Calculated properties

Formula & Space group & System & Theory & Remark & Atomic volume [Å³/atom] & measured \\
\hline
TiSi3O8 & P3m1 & - & rigid-ion Morse (force field) & - & 18 & - \\
BaSiN2 & No. 64 & - & PET-OMAD-S (machine-learned potential) & - & 15 & volume = 15.09 Å³/atom (150 K, diffraction) \\
Sr2ZrTaO6 & No. 123 & - & AM05 & - & 14 & - \\
SnGe & F-43m & at 2 GPa & DFT-LDA & - & 26 & - \\
calcite-type FeBO3 & R-3c & spins alternating (0001) planes & r2SCAN meta-GGA & - & 9 & FeBO3 (R-3c): volume = 8.95 Å³/atom (diffraction) \\
Hg2SSe & No. 115 & - & PET-OMAD-S (machine-learned potential) & - & 27 & - \\
Fe3Co5 & Pmm2 & - & DFT (PBEsol) & doubtful & 10 & - \\
PbSnZr2O6 & No. 123 & - & DFT (PBEsol) & - & 14 & - \\